According to MACE-MPA-0 (machine-learned potential), hexagonal FeGe ((10-10) biaxial strain, ε = -1.5%) has a lowest optical phonon at the zone centre (negative if imaginary) of 126.0 cm⁻¹.
According to PBEsol, Ga2AlBN4 (P-42m) (+1.5% biaxial strain in the (001) plane) has a lowest optical phonon at the zone centre (negative if imaginary) of 196.4 cm⁻¹, a mean lattice thermal conductivity at 300 K of 72.16 W/(m K), a lattice thermal conductivity across the c axis at 300 K of 78.07 W/(m K), a lattice thermal conductivity along the c axis at 300 K of 60.33 W/(m K) and a mean lattice thermal conductivity at 300 K with a single isotope of each element of 77.58 W/(m K).
According to r²SCAN, Pb2SeTe (R-3m) has a lowest optical phonon at the zone centre (negative if imaginary) of 20.53 cm⁻¹.
At the PET-OMat-S (machine-learned potential) level, Ba2NiSbO6 (Fm-3m) shows a lowest optical phonon at the zone centre (negative if imaginary) of 115.3 cm⁻¹.
According to r2SCAN+D3(BJ), Al2HfN2 (R-3m) (using the Sc2HfN2 cell parameters) has a lowest optical phonon at the zone centre (negative if imaginary) of 94.83 cm⁻¹.
At the rev-vdW-DF2 level, HfTe (I41md) shows a lowest optical phonon at the zone centre (negative if imaginary) of 92.35 cm⁻¹.
At the PET-MAD-S 1.6 (machine-learned potential) level, Mo4InGeC2 (P-6m2) shows a lowest optical phonon at the zone centre (negative if imaginary) of 68.01 cm⁻¹.
According to HSE06, HgMg3Te4 (Amm2) has a lowest optical phonon at the zone centre (negative if imaginary) of 26.68 cm⁻¹.
At the MACE-MPA-0 (machine-learned potential) level, HfTaB4 (Immm) shows a lowest optical phonon at the zone centre (negative if imaginary) of 123.9 cm⁻¹.
At the r²SCAN level, RhRuAl2 (Fm-3m) (on the lattice of RhCoAl2) shows a lowest optical phonon at the zone centre (negative if imaginary) of 255.4 cm⁻¹.
According to SevenNet-l3i5 (machine-learned potential), Ta5W (P-3m1) has a lowest optical phonon at the zone centre (negative if imaginary) of 80.15 cm⁻¹.
At the PBEsol level, MoTi2Al (Fm-3m) (on the lattice of MoMn2Al) shows a lowest optical phonon at the zone centre (negative if imaginary) of 237.9 cm⁻¹.
At the r²SCAN level, InGa3P2As2 (R3m) shows a lowest optical phonon at the zone centre (negative if imaginary) of 44.55 cm⁻¹.
At the r²SCAN level, BaInAlGe2 (P3m1) shows a lowest optical phonon at the zone centre (negative if imaginary) of 53.27 cm⁻¹.
At the HSE06 level, KMg4SbBi2 (P4/mmm) (+2.4% [001] uniaxial strain, lateral dimensions fixed) shows a lowest optical phonon at the zone centre (negative if imaginary) of 40.15 cm⁻¹.
At the r2SCAN+rVV10 level, Hf2SnS3Te3 (P3m1) shows a lowest optical phonon at the zone centre (negative if imaginary) of 16.87 cm⁻¹.
According to PBEsol, rhombohedral perovskite LaAlO3 has a lowest optical phonon at the zone centre (negative if imaginary) of 27.67 cm⁻¹, a mean lattice thermal conductivity at 300 K of 8.210 W/(m K), a lattice thermal conductivity across the c axis at 300 K of 7.460 W/(m K), a lattice thermal conductivity along the c axis at 300 K of 9.712 W/(m K) and a mean lattice thermal conductivity at 300 K with a single isotope of each element of 8.218 W/(m K). Measurements on it find a thermal conductivity of 11.5 W/(m K) (295 K, dc heated bar) and a thermal conductivity of 0.32 W/(cm K) (single crystal, substrate at superconducting YBCO bolometer operating temperature).
At the r²SCAN level, Ta2Ti5 (I4/mmm) shows a lowest optical phonon at the zone centre (negative if imaginary) of 66.64 cm⁻¹.
At the PBEsol level, ordered Hf0.5Zr0.5RhAs (P-4m2) shows a lowest optical phonon at the zone centre (negative if imaginary) of 127.9 cm⁻¹.
At the rev-vdW-DF2 level, rock-salt CdO ((110) biaxial strain, ε = -1.5%) shows a lowest optical phonon at the zone centre (negative if imaginary) of 250.3 cm⁻¹.
At the PBEsol level, Cs2PtH6 (Fm-3m) shows a lowest optical phonon at the zone centre (negative if imaginary) of 58.21 cm⁻¹.
According to PBEsol, Bi2TlO4F (C2/m) (using the Bi2InO4F cell parameters) has a lowest optical phonon at the zone centre (negative if imaginary) of 58.21 cm⁻¹, a mean electronic relative permittivity of 6.694 and a long-wavelength refractive index (mean over directions) of 2.587.
At the r²SCAN level, Ba4N2HBr (R-3m) (+0.75% biaxial strain in the (0001) plane) shows a lowest optical phonon at the zone centre (negative if imaginary) of 25.18 cm⁻¹, a mean electronic relative permittivity of 5.402 and a long-wavelength refractive index (mean over directions) of 2.324.
At the PBEsol level, MnIrCo4 (F-43m) shows a lowest optical phonon at the zone centre (negative if imaginary) of 115.2 cm⁻¹.
At the MACE-MPA-0 (machine-learned potential) level, ordered HgSe0.25Te0.75 (P3m1) (using the Hg4STe3 cell parameters) shows a lowest optical phonon at the zone centre (negative if imaginary) of 18.80 cm⁻¹.
At the HSE06 level, TiCu3 (Fm-3m) (using the VCu3 cell parameters) shows a lowest optical phonon at the zone centre (negative if imaginary) of 170.5 cm⁻¹.
According to PBEsol, Li2TaNb5O16 (P1) has a lowest optical phonon at the zone centre (negative if imaginary) of 67.75 cm⁻¹, a mean electronic relative permittivity of 5.653 and a long-wavelength refractive index (mean over directions) of 2.378.
At the GFN1-xTB (tight binding) level, InB4N5 (Imm2) (remark: doubtful: it relaxed to a cell whose proportions differ from the given one's by over 8%) shows a lowest optical phonon at the zone centre (negative if imaginary) of -418.0 cm⁻¹.
At the HSE06 level, Ba4GeP (P4/mmm) (+3.6% shear strain between [110] and [001]) shows a lowest optical phonon at the zone centre (negative if imaginary) of 31.72 cm⁻¹.
At the GFN1-xTB (tight binding) level, BeCu2I4 (I-42m) shows a lowest optical phonon at the zone centre (negative if imaginary) of 55.00 cm⁻¹.
At the r²SCAN level, CdAl4As4S (R3m) ((0001) biaxial strain, ε = +0.75%) shows a lowest optical phonon at the zone centre (negative if imaginary) of 42.15 cm⁻¹, a mean lattice thermal conductivity at 300 K of 19.92 W/(m K), a lattice thermal conductivity across the c axis at 300 K of 25.92 W/(m K) and a mean lattice thermal conductivity at 300 K with a single isotope of each element of 20.17 W/(m K).
According to PBEsol, Sc2CuAgSe4 (Cm) (at a pressure of 1.5 GPa) has a lowest optical phonon at the zone centre (negative if imaginary) of 61.12 cm⁻¹.